crystal  space group  case  observed  theory  remark  result
CuGe$_3$Te$_4$  Cmmm, No. 65  ε_[001] = +1.6%, uniaxial  -  DFT-PBE  -  lattice constant a 8.197 Å; lattice constant b 11.72 Å; lattice constant c 4.217 Å; density 6.489 g/cm³; mean distance to the nearest neighbour 2.895 Å; shortest distance from Ge to its first shell of neighbours 2.933 Å
FeCo$_3$  C2/m, No. 12  -  -  PET-OMat-S (machine-learned potential)  -  formation energy 0.02 eV/atom
SnCdO$_3$  C2/m, No. 12  ε$_{biax}$ = -1.2% in the (001) plane  -  DFT-PBEsol  -  longest distance from O to its first shell of neighbours 2.217 Å; strain normal to the (001) plane 1.746 %
ordered In$_{0.25}$Al$_{0.75}$Sb  Pmm2, No. 25  ε$_{biax}$ = -0.75% in the (100) plane  -  PBE+D3(BJ)  -  energy relative to the unstrained cell 1.113 meV/atom; mean in-plane stress, positive in tension -0.781 GPa
GaScO$_3$  I4/mcm, No. 140  -  -  DFT-PBEsol  -  electron effective mass 1.53 m_e
cubic perovskite cesium cadmium fluoride  Pm-3m  -  shear modulus = 28.04 GPa (perovskite (cubic), 298 K, Hill average from single-crystal constants, ultrasonic pulse), C11 = 107.8 GPa (elastic wave velocities), C12 = 40.5 GPa (elastic wave velocities), C44 = 25 GPa (elastic wave velocities)  DFT-PBEsol  -  shear modulus (Hill average) 26.51 GPa; Young's modulus (Hill average) 69.88 GPa; elastic constant C11 113.2 GPa; elastic constant C12 39.42 GPa; elastic constant C44 21.19 GPa
Co$_2$Mo  Fd$\bar{3}$m, No. 227  -  -  DFT-PBE  -  density 9.739 g/cm³; mean distance to the nearest neighbour 2.480 Å; lattice constant a 6.632 Å; mean distance from the Mo site to its 16 nearest neighbours 2.780 Å
InGaSSe  -  sheet  -  DFT-PBE  -  hole mass (harmonic mean over directions) 0.300 m_e
ordered CoGe$_{0.25}$Si$_{0.75}$  R3, No. 146  at 6 gigapascals  -  DFT-r2SCAN  -  lattice constant a 6.203 Å; lattice constant c 7.651 Å; density 7.672 g/cm³; mean distance to the nearest neighbour 2.296 Å; shortest distance from Co to its first shell of neighbours 2.285 Å; longest distance from Co to its first shell of neighbours 2.737 Å
PbZnS$_2$  P4mm, No. 99  at 2 gigapascals  -  rev-vdW-DF2  -  lattice constant a 4.812 Å; lattice constant c 3.738 Å; density 6.458 g/cm³; mean distance to the nearest neighbour 2.566 Å; shortest distance from Pb to its first shell of neighbours 3.046 Å; longest distance from Pb to its first shell of neighbours 3.048 Å
SnPbSi6  R3m  -  -  DFT-PBEsol  -  bulk modulus 71 GPa
Sn$_2$NiCu$_5$  Pmm2, No. 25  ε_[010] = -0.8%, uniaxial  -  SevenNet-0 (machine-learned potential)  -  energy relative to the unstrained cell 0.226 meV/atom; uniaxial stress, positive in tension -0.653 GPa
CoFe2O4  Fd-3m  at 10 GPa  CoFe2O4 (spinel, Fd-3m) at ambient pressure: saturation moment per atom = 0.529 μB (0 K)  DFT (LDA)  -  magnetic moment 0.71 μB/atom
CuPt-ordered GaP$_{0.5}$As$_{0.5}$  -  -  -  GFN1-xTB (tight binding)  -  lowest optical phonon at the zone centre (negative if imaginary) 58.86 cm⁻¹
ordered Mg$_{0.75}$Hg$_{0.25}$F$_2$  C2/m, No. 12  -  -  DFT-PBEsol  -  calculated smallest direct gap 3.287 eV
GaInSTe  Pmn2$_1$, No. 31  ε_[100] = +1.5%, uniaxial  -  HSE06@PBE  doubtful  calculated band gap 1.16 eV
Hg3S2Se  P3m1  -  -  DFT-PBEsol  doubtful  shear modulus (Hill average) 14.12 GPa; Young's modulus (Hill average) 39.12 GPa; elastic constant C11 80.58 GPa; elastic constant C12 47.97 GPa; elastic constant C13 41.01 GPa; elastic constant C33 89.39 GPa
Hf$_5$CN$_4$  R$\bar{3}$m, No. 166  ε$_{biax}$ = +1.5% in the (0001) plane  -  DFT (LDA)  -  density of states within about 0.2 eV of the Fermi level 0.273 states/eV per atom; energy relative to the unstrained cell 7.908 meV/atom; mean in-plane stress, positive in tension 7.916 GPa
Cs2NaAgF6  Fm-3m  -  -  PET-MAD-S 1.6 (machine-learned potential)  -  lowest optical phonon at the zone centre (negative if imaginary) -91.90 cm⁻¹
CdZnS2  P-4m2  -  -  DFT-r2SCAN  -  hole mass (harmonic mean over directions) 0.378 m_e
Ga7P4Sb3  Cm  Cm order with 48% unlike pairs  -  PET-OMAD-S+D3(BJ) (machine-learned potential)  -  formation energy -0.21 eV/atom
SnZrSSe$_3$  P3m1, No. 156  ε$_{biax}$ = -1% in the (0001) plane  -  PBE+D3(BJ)  -  calculated band gap 0.31 eV
ordered Sn$_{0.375}$Si$_{0.125}$Ge$_{0.5}$  P3m1, No. 156  ε$_{biax}$ = -1% in the (11$\bar{2}$0) plane  -  GFN1-xTB (tight binding)  -  volume 27.1 Å³/atom
Zn$_4$Hg$_4$S$_7$Se  P3m1, No. 156  -  -  DFT-PBE  -  volume 23.8 Å³/atom
fluorite-type PtGa2  Fm-3m  +1.6% biaxial strain in the (001) plane  -  SevenNet-0 (machine-learned potential)  -  energy relative to the unstrained cell -1.003 meV/atom; mean in-plane stress, positive in tension -0.343 GPa
Mg$_4$S$_2$SeTe  Cmmm, No. 65  -  -  PET-OMAD-S (machine-learned potential)  -  bulk modulus 66 GPa
CdAl  Fd-3m  -  -  DFT-PBEsol  -  lattice constant a 6.809 Å; density 5.865 g/cm³; mean distance to the nearest neighbour 2.949 Å; shortest distance from Cd to another atom 2.949 Å
Sb$_2$AlGaN$_4$  Pm, No. 6  -  -  HSE06@PBE  -  calculated band gap 1.05 eV
ordered Sn$_{0.25}$Si$_{0.75}$O$_2$  P$\bar{4}$, No. 81  -  -  PBE0  -  calculated band gap 6.39 eV
In$_2$ZnSe$_4$  I$\bar{4}$, No. 82  ε$_{biax}$ = -1% in the (001) plane  -  DFT-PBE  -  energy relative to the unstrained cell 0.819 meV/atom; mean in-plane stress, positive in tension -0.470 GPa
MgCdZn6O8  Cm  -0.5% biaxial strain in the (001) plane  -  DFT-PBEsol  -  electron effective mass 0.15 m_e
BiMn  P6$_3$/mmc, No. 194  at 4.5 gigapascals  BiMn (P63/mmc) at ambient pressure: volume = 24.50 Å³/atom (diffraction)  DFT-PBEsol  -  volume 20.4 Å³/atom